Experimentally, Al0.5Ga1.5O3 (alloy, monoclinic beta, C2/m) has a band gap of 5.15 eV (film, XPS energy loss onset). At the GGA-PBEsol level, Ga3AlO6 [Cm] (+0.75% shear strain between [100] and [010]) shows a calculated band gap of 2.63 eV.